compound; space group; case; method; remark; result; measured
HfNiSi; F-43m; -2.25% biaxial strain in the (001) plane; rSCAN; -; "energy relative to the unstrained cell 17.88 meV/atom; mean in-plane stress, positive in tension -8.117 GPa"; -
monoclinic Pt3CoSiGe3; Pm; -; PBEsol; -; formation energy -0.53 eV per atom; -
Sr3TlMnO6; C2/c; -; PBE+U; -; volume 14.8 Å³ per atom; -
CrSBr; -; 2D form, +2.4% in-plane uniaxial strain perpendicular to the shortest lattice vector; r²SCAN; -; "largest spin moment on one atom 3.072 μB; energy relative to the unstrained cell 5.094 meV/atom; uniaxial stress, positive in tension 2.394 N/m"; -
dhcp Al; P63/mmc; starting from the P63/mmc structure; LAK; -; volume 15.9 Å³ per atom; Al (Fm-3m): volume = 16.41 Å³/atom (diffraction)
MgCu2-type SrAl2; Fd-3m; -; optB88-vdW; -; lowest optical phonon at the zone centre (negative if imaginary) 129.4 cm⁻¹; -
tetrataenite (NiFe); -; -; PBE; -; "density of states within about 0.2 eV of the Fermi level 0.638 states/eV per atom; mean Fermi velocity 4.685 10⁵ m/s; spin polarisation near the Fermi level -44.29 %; largest spin moment on one atom 2.633 μB; energy relative to the P4mm structure -32.91 meV/atom"; Fe0.5Ni0.5 (alloy, Fm-3m): ordered moment = 2.6 μB (for Fe, neutron diffraction and magnetometry)
ScGa3C3; P-6m2; on the lattice of ScIn3C3; r²SCAN; -; computed band gap 0.00 eV; -
CuAu-ordered GaAlAs2; -; -; PBEsol; -; lowest optical phonon at the zone centre (negative if imaginary) 83.25 cm⁻¹; -
orthorhombic YInGa2N4; Pmmm; -; PET-MAD-S 1.6 (machine-learned potential); -; volume 11.7 Å³ per atom; -
monoclinic Ge6SeTe5; Cm; -; r²SCAN; -; "shortest distance from Ge to its first shell of neighbours 2.598 Å; longest distance from Ge to its first shell of neighbours 3.327 Å"; -
rhombohedral Sn7C3Ge4; R3m; -; PBE; -; volume 23.8 Å³ per atom; -
SnGeN2; Ima2; -; LDA; -; mean electron effective mass 0.27 electron masses; -
Na13LiMn2O9; P3; -; r²SCAN; -; net magnetic moment 0.40 μB per atom; -
hexagonal Ag2CuSn; P-6m2; -; PET-MAD-S 1.6 (machine-learned potential); -; "elastic constant C44 18.80 GPa; Poisson's ratio (Hill average) 0.398; longitudinal speed of sound in a polycrystal 3.408 km/s; transverse speed of sound in a polycrystal 1.405 km/s; elastic Debye temperature 180.5 K"; -
CsLuTi2O6; Amm2; at 4.5 GPa; r²SCAN; -; hole mass (harmonic mean over directions) 1.421 m_e; -
CoBr2; -; 2D form; PBE; "not the ground state; doubtful"; "mean distance to the nearest neighbour 2.424 Å; height between the outermost atoms 2.707 Å; lattice constant a 3.690 Å; lattice constant b 6.179 Å; mean distance from the Co site to its 4 nearest neighbours 2.477 Å"; -
2H-MoTe2; P63/mmc; -; SevenNet-l3i5 (machine-learned potential); doubtful: it includes the strain energy of another functional's geometry; energy relative to the P21/m structure -22.36 meV/atom; -
orthorhombic HgZn3Se2Te2; Pmm2; -1% isotropic strain within the (001) plane; PET-OMat-S (machine-learned potential); -; volume 28.0 Å³ per atom; -
trigonal WMoSe3Te; P3m1; uniaxial [1-100] strain of -1.5%; HSE06@PBE; -; computed smallest direct gap 1.347 eV; -
hexagonal WSeTe; P63mc; [11-20] axis strained by +2%, remaining dimensions unchanged; GW (G0W0 from PBE); -; computed band gap 0.97 eV; -
tetragonal Te; P4/mmm; -; PET-OMAD-S (machine-learned potential); -; volume 31.1 Å³ per atom; Te (P3121): volume = 33.99 Å³/atom (diffraction)
Ba2PbZr3O9; P4/mmm; at 10 GPa; PBEsol; -; "lattice constant a 4.094 Å; lattice constant c 12.28 Å; density 7.259 g/cm³; mean distance to the nearest neighbour 2.213 Å; shortest distance from Zr to its first shell of neighbours 2.025 Å; longest distance from Zr to its first shell of neighbours 2.058 Å"; -
trigonal Ti3Se4Te2; P-3m1; -; rev-vdW-DF2; doubtful; density of states within about 0.2 eV of the Fermi level 0.389 states/eV per atom; -